First-principles data

wurtzite BeO, under uniaxial strain of +2% in the [11$\bar{2}$0] direction by GGA-PBEsol -> static dielectric constant ε$_0$ 7.2; vs measured: unstrained BeO (hexagonal, P63mc): static permittivity = 6.4
monoclinic Sn$_4$S$_3$Se$_2$Te$_3$ in Pm, under uniaxial strain of -3.6% in the [010] direction by r²SCAN -> DOS near E$_F$ (about ±0.4 eV) 0.267 states/eV per atom
rhombohedral PdAu in R$\bar{3}$m by GGA-PBEsol (remark: doubtful) -> DOS near E$_F$ (about ±0.2 eV) 0.652 states/eV per atom
trigonal SnGe$_6$C in P3m1 by GGA-PBE -> calculated E$_{gap}$ 0.00 eV
tetragonal NbNO in I4$_1$md, pressure: 4 GPa by RPBE -> m$_e$* 0.38 m_0
La2ScGaO6 in Fm-3m by r²SCAN -> formation energy -3.35 eV atom⁻¹
tetragonal Al$_2$MnAg in P4/mmm by GGA-PBE -> lowest q = 0 optical phonon frequency ν$_{opt}$ (minus sign if imaginary) 70.44 cm-1
rhombohedral perovskite KNbO$_3$, ε$_{biax}$ = +1.6% in the (0001) plane by r²SCAN -> lowest q = 0 optical phonon frequency ν$_{opt}$ (minus sign if imaginary) 171.9 cm-1
BiSbS$_3$, ultrathin sheet by DFT-LDA (remark: doubtful: it includes the strain energy of another functional's geometry) -> formation energy -0.34 eV atom⁻¹
orthorhombic NaLiGa$_2$Se$_4$ in C222$_1$ by PET-OMat-S (machine-learned potential) -> arithmetic mean of the Voigt and Reuss shear moduli 10.53 GPa, Young's modulus (Voigt–Reuss–Hill average) 28.00 GPa, Voigt-Reuss-Hill Poisson ratio ν$_{VRH}$ 0.330, polycrystalline longitudinal elastic wave velocity v$_l$ 3.334 km/s, v$_t$ (polycrystal) 1.679 km/s, Debye temperature from elastic constants 186.9 K
orthorhombic Mo$_{10}$Ge$_3$Si$_3$ in Fmm2, under uniaxial strain of -3.6% in the [100] direction by SCAN -> DOS near E$_F$ (about ±0.4 eV) 0.548 states/eV per atom
As4P3I3, sheet, +1% biaxial strain in its plane by HSE06@PBE -> calculated minimum direct band gap 0.566 eV
rhombohedral Ge$_2$C$_3$ in R$\bar{3}$m, pressure: 1.5 GPa by rVV10 -> DOS near E$_F$ (about ±0.2 eV) 0.166 states/eV per atom
trigonal MgTl$_2$C$_2$ in P$\bar{3}$m1 by PET-OMAD-S (machine-learned potential) (remark: without LO-TO splitting) -> highest optical phonon frequency at Γ 340 cm-1
CaBe2N2 in P-3m1 by PET-MAD-S 1.6 (machine-learned potential) -> atomic volume 9.1 Å3/atom; vs measured: CaBe2N2 (I4/mcm): volume = 10.64 Å³/atom (diffraction)
paraelectric hexagonal YMnO$_3$, +2% biaxial strain parallel to (10$\bar{1}$0), zero out-of-plane strain by GGA-PBE (remark: doubtful: the cells may differ in a second way, such as a distortion that only some of them made, so their differences needn't come from the stated change) -> E$_{strained}$ − E$_{unstrained}$ 4.745 meV atom⁻¹, average of the two in-plane principal stresses (tension taken as positive) 5.561 GPa